Simulation summary

Compound; Space group; System; Functional; Remark; Result; lab value
VMoSe₄; P6̄m2, no. 187; -; rMS-RPBEl; -; magnetic moment 0.16 μB/atom; -
IrLi₃O₄; Cmmm, no. 65; -; AM05+SOC; not the ground state; "density of states within about 0.2 eV of the Fermi energy 0.530 states/eV per atom; largest atomic spin magnetic moment 0.024 Bohr magnetons"; -
TiZr₂N; Immm, no. 71; -; DFT-HSE06; -; "density of states within about 0.2 eV of the Fermi energy 0.375 states/eV per atom; mean magnitude of the group velocity on the Fermi surface 4.583 10⁵ m/s"; -
Mg2PbZnSe4; I-42m; -; PBEsol+U; -; cell volume per atom 27.4 Å³/atom; -
InGa2As3; P63mc; -; DFT (LDA); -; cell volume per atom 23.9 Å³/atom; -
Ta3Ru4Cu; Pmmm; +4.5% uniaxial strain along [001], other dimensions held; DFT-r2SCAN; -; lowest optical-branch frequency at the BZ center (negative for an imaginary mode) 78.34 cm⁻¹; -
hexagonal SnFe₃; -; +1% [11̄00] uniaxial strain; AM05; -; cell volume per atom 13.2 Å³/atom; unstrained SnFe3 (P63/mmc): volume 13.98 Å³/atom (diffraction)
CuAsS; P3̄m1, no. 164; -; PBEsol+D3(BJ); -; density of states within about 0.2 eV of the Fermi energy 0.268 states/eV per atom; -
WCs₂O₂S₂; C2/c, no. 15; (001) in-plane biaxial strain of -2.25%, no out-of-plane cell relaxation; DFT-PBEsol; -; static dielectric constant 6.0; -
Cu₃InY₂O₆; C2/m, no. 12; -; MACE-MPA-0 (machine-learned potential); -; "polycrystalline transverse sound velocity 2.542 km/s; θD from elastic constants 342.2 K"; -
LaInO3; P63/mmc; -; MACE-MPA-0 (machine-learned potential); without LO-TO splitting; highest optical phonon frequency at Γ 614 cm⁻¹; -
Sc2Se3; Immm; -; PET-OMAD-S (machine-learned potential); -; bulk modulus K 53 GPa; -
SnMnAg₂S₄; I4̄2m, no. 121; -; DFT-PBEsol; -; ΔHf -0.13 eV per atom; -
CdPb₃Se₂Te₂; R3m, no. 160; -; PET-MAD-S 1.6 (machine-learned potential); -; lowest optical-branch frequency at the BZ center (negative for an imaginary mode) 34.49 cm⁻¹; -
MgZnSe2; P-4m2; +0.75% shear strain between [100] and [001]; DFT-PBEsol; -; "lowest optical-branch frequency at the BZ center (negative for an imaginary mode) 69.20 cm⁻¹; κl,avg (300 K) 12.37 W m⁻¹ K⁻¹; lattice thermal conductivity perpendicular to the c axis at 300 K 13.16 W m⁻¹ K⁻¹; c-axis κ_lat at 300 K 10.79 W m⁻¹ K⁻¹; orientation-averaged phonon thermal conductivity at 300 K for isotopically pure material 12.97 W m⁻¹ K⁻¹"; -
Al₃CuLa₂CaGe₂; Amm2, no. 38; -; DFT-HSE06; -; ΔHf -0.62 eV per atom; -